Computed values

According to DD-RSH-CAM, LaAuS2 (Pnnm) has a calculated energy band gap of 2.78 eV.
At the hybrid DFT (HSE06) level, SrCu₂O₂ (I4₁/amd) shows a calculated minimum vertical band gap of 3.210 eV. When SrCu2O2 (I41/amd) is measured, the band gap is 3.3 eV.
At the DFT (LDA) level, CuInSe₂ (C2/m) (remark: doubtful: it includes the strain energy of another functional's geometry) shows an energy per atom referenced to the R3̄m atomic arrangement of 11.59 meV per atom.
At the DFT (r2SCAN) level, PdNi₂Si₂ (I4/mmm) (under 6 GPa pressure) shows a ΔV/V0 of -3.328 %.
At the DFT (LDA) level, YScGe (I4/mmm) shows an electronic density of states near the Fermi level (within about 0.2 eV) of 1.323 states/eV per atom.
At the DFT (PBEsol) level, RbAu₂As (Cmcm) shows a cell volume per atom of 30.3 Å^3/atom.
At the HSEsol level, SrNbO₃ (P6₃mc) (under 15 GPa pressure) (remark: doubtful) shows a calculated energy band gap of 1.03 eV.
At the PBE0-1/3 level, C₆H₁₄N₄O₄S₂ (P1̄) (under 0.5 GPa pressure) shows a calculated energy band gap of 5.09 eV.
At the DFT (PBEsol) level, FeGa2Al6 (P-62m) shows an elastic stiffness c13 of 60.69 GPa, an elastic stiffness c33 of 114.8 GPa, an elastic stiffness c44 of 44.59 GPa, a maximum local spin moment of 0.450 μ_B, a polycrystalline Poisson's ratio ν (Hill average) of 0.278 and a longitudinal wave speed cL in a polycrystal of 5.997 km/s.
At the hybrid DFT (HSE06) level, Ag₂HgGeSOTe₂ (P1) (-1% isotropic strain within the (001) plane) shows a calculated energy band gap of 0.30 eV.
At the DFT (PBEsol) level, Zr₂TiRh₃ (Immm) (uniaxial ε_[001] = +4.5%, ε⊥ = 0) shows an electronic density of states near the Fermi level (within about 0.2 eV) of 0.455 states/eV per atom, an energy difference ΔE with respect to the unstrained lattice of 24.76 meV per atom and an applied uniaxial stress (σ > 0 for tension) of 10.55 GPa.
At the r²SCAN0 level, BaSrGeAs₂ (P2₁) (+1.5% isotropic strain within the (001) plane) shows a calculated minimum vertical band gap of 1.930 eV.